When the neutral copper vacancy in tetragonal Cu4YZn2 (space group #139) (28-atom cell, μi = μi(pure element)) is calculated with PET-OMAD-S (machine-learned potential), the formation enthalpy is 0.82 eV.

When neutral copper on the gold site (11-fold site) in tetragonal Al2Au7Cu (space group #139) (30-atom simulation cell) is calculated with PBEsol, the electronic DOS in a window of about ±0.4 eV centered on the Fermi energy is 0.318 states/eV per atom.

When arsenic replacing nitrogen (site 1 of 5) in monoclinic AlGa7N5P3 (space group #6) (1 out of 10) is calculated with r2SCANh+SOC (remark: doubtful), the calculated energy gap between occupied and unoccupied states is 0.191 eV.

We ran PET-MAD-S 1.6 (machine-learned potential) on a (110)-oriented surface of orthorhombic GeIr (space group #62) (film 4.5 angstroms in thickness) and found that its specific surface energy is 1.72 J m⁻².

When a (100)-oriented surface of tetragonal BaIn2PtRh (space group #129) (film 4.6 angstroms in thickness) is calculated with HSE06, the workfunction is 3.20 eV.

When the (010) surface of Mo2C (space group Pnnm) (7.8 Å film) is calculated with PBEsol, the electronic DOS in a window of about ±0.2 eV centered on the Fermi energy is 0.818 states/eV per atom.

When lutetium replacing hafnium in rhombohedral HfNb3O6 (space group #148) (1 out of 4) is calculated with r2SCAN+D3(BJ) (remark: doubtful: the moment doesn't fit the electron count, so bands are partly filled on this k-mesh), the total spin magnetic moment of the cell is 0.778 Bohr magnetons and the maximum local spin moment is 0.062 Bohr magnetons.

When gallium replacing cadmium (site 4 of 4) in monoclinic Cd2MgS3 (space group #8) (1 out of 12) is calculated with HSE06, the calculated max. energy gap near EF is 2.518 eV and the calculated energy gap between occupied and unoccupied states is 0.000 eV.

We ran HSE06 on a (010)-oriented surface of monoclinic BrF2HgRb (space group #11) (film 9.7 angstroms in thickness) and found that its calculated minimum direct band gap is 3.808 eV.

We ran r2SCAN+rVV10 on a (110)-oriented surface of tetragonal MgNi4Sc5 (space group #123) (film 6.7 angstroms in thickness) (remark: doubtful) and found that its electronic DOS in a window of about ±0.2 eV centered on the Fermi energy is 0.680 states/eV per atom.

We ran HISS on the (110) surface of Y2PdGa (space group P4/mmm) (7.4 Å film) (remark: doubtful) and found that its electronic DOS in a window of about ±0.2 eV centered on the Fermi energy is 0.694 states/eV per atom.

When the (101) surface of SrRuGa (space group P4/nmm) (3.8 Å film) is calculated with HSE06, the workfunction is 2.92 eV.

We ran HISS on a sheet of CrGe2F6 (space group P-1) (1 layer) and found that its calculated bandgap is 5.05 eV.

We ran r2SCAN on the (110) surface of NbW (space group Amm2) (7.8 Å film) and found that its workfunction is 3.92 eV.

We ran PET-OMat-S (machine-learned potential) on CaCo2N2 (space group I4/mcm) and found that its maximum zone-centre phonon frequency ω_max of the modelled cell is 948.5 cm-1.

When a (110)-oriented surface of tetragonal BRu (space group #109) (film 6.0 angstroms in thickness) is calculated with optPBE-vdW, the workfunction is 4.46 eV.

We ran r2SCAN on neutral germanium on the palladium site in tetragonal Ge2PdRhSr (space group #129) (30-atom cell, μi = μi(pure element)) (remark: doubtful) and found that its formation enthalpy is 0.82 eV.

We ran PBEsol on a (11-20)-oriented surface of trigonal C2Hf3S2Sc (space group #156) (film 6.7 angstroms in thickness) and found that its workfunction is 3.51 eV.

We ran r2SCAN on gallium replacing indium in monoclinic In2Ti5 (space group #12) (1 out of 8) and found that its electronic DOS in a window of about ±0.4 eV centered on the Fermi energy is 1.011 states/eV per atom.

When rhombohedral AlB4P3Sb2 (space group #160) is calculated with r2SCAN+rVV10, the cell volume per atom is 15.9 A^3/atom.

When gallium replacing niobium in cubic AlNbO6Sr2 (space group #225) (1 out of 4) is calculated with r2SCAN (remark: doubtful), the total spin magnetic moment of the cell is 2 Bohr magnetons.

We ran PET-OMat-S (machine-learned potential) on tetragonal AgFeZr4 (space group #124) and found that its GH is 25.25 GPa, its E_VRH is 69.71 GPa, its elastic modulus C11 is 126.5 GPa, its elastic modulus C12 is 96.87 GPa, its elastic modulus C13 is 65.95 GPa and its elastic modulus C33 is 164.2 GPa.

When neutral germanium on the yttrium site in monoclinic GeY (space group #15) (32-atom simulation cell) is calculated with r2SCAN, the average outward relaxation of the first-neighbor shell around the defect is 0.046 Å and the largest displacement of a host atom is 0.380 Å.

When Si substituting for Cu in 2H-YCuO2 (space group P63/mmc) (1 in 8) is calculated with HSE06, the unit-cell parameter a is 3.551 Å, the unit-cell parameter c is 11.15 Å, the ⟨d⟩ from the doped site to its 2 NNs is 1.662 Å and the volume change per atom is -0.595 %.

When Ga2Te5 (space group I4/m) is calculated with Hartree-Fock, the calculated max. energy gap near EF is 6.538 eV and the calculated energy gap between occupied and unoccupied states is 6.538 eV. When Ga2Te5 (I4/m) is measured, the smallest direct gap is 1.36 eV (film, optical absorption corrected for scattering).

When orthorhombic Ba4HfO8Zr (space group #65) is calculated with SCAN (remark: doubtful: it includes the strain energy of another functional's geometry), the mixing energy relative to Ba2ZrO4 and Ba2HfO4 in the I4/mmm structure is -0.151 meV/atom.

When trigonal Pb2S3Se3Sn4 (space group #164) is calculated with PBEsol, the B0 is 58 GPa.

When cubic AlCo2Mo (space group #225) is calculated with LDA (VWN), the electronic DOS in a window of about ±0.4 eV centered on the Fermi energy is 1.187 states/eV per atom, the spin polarization near the Fermi level is -14.52 % and the maximum local spin moment is 0.840 Bohr magnetons.

When iridium replacing tellurium in rhombohedral O3Te (space group #167) (1 out of 8) is calculated with PBEsol, the substitutional energy is 2.20 eV.

We ran sX-LDA on the (001) surface of TlCl (space group Fm-3m) (12.7 Å film) and found that its calculated bandgap is 3.40 eV. In experiments on bulk TlCl (Pm-3m), the band gap is 3.22 eV (indirect).

When Sb substituting for Si in Hf3IrAl3Si2 (space group P31m) (1 in 6) is calculated with r2SCAN, the unit-cell parameter a is 6.672 Å, the unit-cell parameter c is 3.954 Å, the ⟨d⟩ from the doped site to its 9 NNs is 2.870 Å and the volume change per atom is 2.903 %.

We ran r2SCAN on a (110)-oriented surface of orthorhombic H6PtSr2 (space group #64) (film 7.7 angstroms in thickness) and found that its specific surface energy is 0.65 J m⁻².